Computed values

r2SCAN run on Hg7Ga11Ge7P25 (P1) finished: net spin moment = 0.00 μB per atom
r²SCAN+U run on CeMgF6 (P21/c) finished: theoretical smallest direct band-gap energy Eg,dir = 3.47 eV
r2SCAN run on hexagonal CeCuSn (P63mc) finished: maximum local moment m_max = 1.03 μB, μ_0M_s = 0.00 T, magnitude of the spin polarization at the Fermi level = 0.0 %, magnetic energy difference ΔE = E_other − EFM (lowest-energy other order) = -1 meV per magnetic atom; vs measured: saturation moment per atom 0.3333 μB (in a saturating field, 5 K, VSM magnetisation at 80 kOe)
HSE06 run on PtGeSe (Pca21) finished: theoretical band gap = 0.91 eV
r2SCAN run on monoclinic Fe4SiP3 (Pm), non-spin-polarized finished: enthalpy of formation = -0.33 eV atom⁻¹
r²SCAN+rVV10 run on monoclinic NiRhTe4 (C2/m) finished: net spin moment = 0.00 μB per atom
HSE06 run on CuBeAlSe3 (C222), no spin finished: enthalpy of formation = -0.82 eV atom⁻¹
HSE06 run on orthorhombic Ba2ThTe4 (Cmmm) finished: theoretical smallest direct band-gap energy Eg,dir = 2.30 eV
HSE06 run on trigonal AgYTe2 (P3m1) finished: theoretical smallest direct band-gap energy Eg,dir = 2.48 eV, ρ_calc = 5.86 g/cm3, energy above the lowest-energy combination of other phases = 11 meV atom⁻¹; vs measured: density 6.6 g/cm³ (trigonal, CuScS2 type, X-ray)
r2SCAN run on RaMn2N2 (I4/mmm) finished: enthalpy of formation = -0.58 eV atom⁻¹
r²SCAN+U run on monoclinic Rb3Co2O5 (Cm) finished: mean atomic volume = 17.9 Å³ per atom
r2SCAN run on Cs2AgFeCl6 double perovskite finished: theoretical band gap = 0.76 eV; vs measured: band gap 1.6 eV (cubic double perovskite, UV-Vis diffuse reflectance)
r2SCAN run on monoclinic Li2AuF5 (C2/c) finished: r2SCAN electronic dielectric constant = 2.22
PBEsol, quasi-harmonic to first order run on cubic Ni3Al7 (Im-3m) finished: direction-averaged linear CTE at 300 K from PBEsol = 10.6 ppm/°C, average linear thermal expansion coefficient from 300 to 1000 K calculated with PBEsol = 11.7 ppm/°C, PBEsol Grüneisen parameter γ at 300 K = 1.49
r²SCAN+U+rVV10 run on Na2CuV2F14 (C2) finished: theoretical smallest direct band-gap energy Eg,dir = 0.86 eV
r2SCAN run on tetragonal Na4NiO4 (P-421c) finished: mean atomic volume = 12.7 Å³ per atom